Computed values

Within PBE+D3, CsLu7Se11 in Cmce is found to have a cell parameter a of 15.763 Å, a b lattice parameter of 13.777 Å and a lattice parameter c of 19.403 Å. Experiment gives it a = 15.849, b = 13.858, c = 19.509 Å (293 K, diffraction, on the paper's own axes).
α-thorium dicarbide was studied in LAK, where its cell parameter a equals 6.814 Å, its b lattice parameter equals 4.288 Å, its lattice parameter c equals 6.825 Å and its β equals 102.62 deg. Measurements on it find a = 6.691, b = 4.231, c = 6.744 Å (monoclinic C2/c, powder, on the paper's own axes).
Within r2SCAN+D4, Ir₂EuSi₂ in I4/mmm, tetragonal is found to have a cell parameter a of 4.091 Å and a lattice parameter c of 10.100 Å. When it is measured, a = 4.074, c = 10.108 Å (diffraction).
lutetium nickel borocarbide in I4/mmm, tetragonal was studied in AM05, where its cell parameter a equals 3.429 Å and its lattice parameter c equals 10.455 Å. As measured, it has a = 3.462 Å (298 K).